Computed values

| Formula | Space group | experiment | Method | V/N [Å3/atom] |
|---|---|---|---|---|
| Bi₂Te₃ (dibismuth tritelluride) | R3̄m, rhombohedral | volume = 33.95 Å³/atom (diffraction) | LDA | 33 |